Ti2Si2O7 (space group C2/m), +0.75% uniaxial strain along [010] | GGA-PBEsol | lattice parameter a: 6.313 angstrom | unit-cell edge length b: 8.135 angstrom | c: 4.796 angstrom | calculated density: 3.634 g/cm3 | mean nearest-neighbour (NN) spacing: 1.701 angstrom | shortest center-to-vertex distance in the Ti coordination polyhedron: 2.019 angstrom
Ru3Co2Rh3 (space group Pmm2) | GGA-PBEsol | lattice parameter a: 2.659 angstrom | unit-cell edge length b: 4.181 angstrom | c: 9.134 angstrom | calculated density: 11.94 g/cm3 | mean nearest-neighbour (NN) spacing: 2.578 angstrom | shortest center-to-vertex distance in the Ru coordination polyhedron: 2.555 angstrom
Hf3IrAu2Al3 (space group P-62m), pressurized to 12 GPa | r²SCAN | lattice parameter a: 6.545 angstrom | c: 4.022 angstrom | calculated density: 13.39 g/cm3 | mean nearest-neighbour (NN) spacing: 2.599 angstrom | shortest center-to-vertex distance in the Au coordination polyhedron: 2.542 angstrom | longest Au bond length in the first coordination shell: 2.816 angstrom
Mn5B2 (space group C2/c), +3% uniaxial deformation along [010] | GGA-PBEsol | lattice parameter a: 11.14 angstrom | unit-cell edge length b: 4.503 angstrom | c: 5.169 angstrom | calculated density: 7.651 g/cm3 | mean nearest-neighbour (NN) spacing: 2.034 angstrom | shortest center-to-vertex distance in the Mn coordination polyhedron: 2.011 angstrom
TaTiN (space group P4/nmm) | r²SCAN | lattice parameter a: 3.065 angstrom | c: 8.077 angstrom | calculated density: 10.63 g/cm3 | mean nearest-neighbour (NN) spacing: 2.218 angstrom
Ga3B3As4Bi2 (space group P3m1), +1.5% uniaxial deformation along [11-20] | r²SCAN | lattice parameter a: 3.871 angstrom | c: 19.04 angstrom | calculated density: 6.386 g/cm3 | mean nearest-neighbour (NN) spacing: 2.272 angstrom | shortest center-to-vertex distance in the Ga coordination polyhedron: 2.404 angstrom | average strain perpendicular to the loading direction: -0.312 %
alpha-WO3 (space group P4/nmm) | HSE | lattice parameter a: 5.299 angstrom | c: 3.957 angstrom | calculated density: 6.929 g/cm3 | mean nearest-neighbour (NN) spacing: 1.816 angstrom | shortest center-to-vertex distance in the W coordination polyhedron: 1.739 angstrom | longest W bond length in the first coordination shell: 1.893 angstrom [measured: a = 5.25, c = 3.915 Å (α (tetragonal), phase stable 720 to 900 C); WO3 (P21/c): density 7.16 g/cm³ (crystalline, approximate)]
MoB-type WB, +0.5% (110) biaxial strain | r²SCAN | lattice parameter a: 3.136 angstrom | c: 16.99 angstrom | calculated density: 15.48 g/cm3 | mean nearest-neighbour (NN) spacing: 2.102 angstrom | shortest center-to-vertex distance in the B coordination polyhedron: 1.889 angstrom | longest B bond length in the first coordination shell: 1.889 angstrom [measured: unstrained WB (tetragonal, I41/amd): a = 3.11, c = 16.92 Å, density 15730 kg/m³]
Pb3MgSe4 (space group R-3m), -1.5% uniaxial strain along [1-100] | r²SCAN | lattice parameter a: 4.189 angstrom | c: 42.32 angstrom | calculated density: 7.380 g/cm3 | mean nearest-neighbour (NN) spacing: 2.951 angstrom | shortest center-to-vertex distance in the Pb coordination polyhedron: 3.043 angstrom | longest Pb bond length in the first coordination shell: 3.092 angstrom
ε-Cu3Sn (space group Pmmn), -2.4% uniaxial deformation along [010] | r²SCAN | lattice parameter a: 4.313 angstrom | unit-cell edge length b: 5.342 angstrom | c: 4.853 angstrom | calculated density: 9.188 g/cm3 | mean nearest-neighbour (NN) spacing: 2.600 angstrom | shortest center-to-vertex distance in the Cu coordination polyhedron: 2.574 angstrom [measured: Cu3Sn (Pmmn): a = 4.32, b = 5.49, c = 4.74 Å (diffraction, on the paper's own axes); unstrained Cu3Sn (orthorhombic Cu3Ti type, Pmmn): density 8.9 g/cm³]
IrTe6Br3 (space group R-3c), +1.5% uniaxial deformation along [0001] | r2SCAN+rVV10 | lattice parameter a: 14.73 angstrom | c: 9.992 angstrom | calculated density: 6.352 g/cm3 | mean nearest-neighbour (NN) spacing: 2.759 angstrom | shortest center-to-vertex distance in the Ir coordination polyhedron: 2.682 angstrom | longest Ir bond length in the first coordination shell: 2.682 angstrom [measured: unstrained IrTe6Br3 (R-3c): a = 14.624, c = 9.848 Å (X-ray cell quoted from ICSD 423673)]
TaMo3Se6Te2 (space group P-6m2) | rev-vdW-DF2 | lattice parameter a: 3.351 angstrom | c: 26.92 angstrom | calculated density: 7.598 g/cm3 | mean nearest-neighbour (NN) spacing: 2.613 angstrom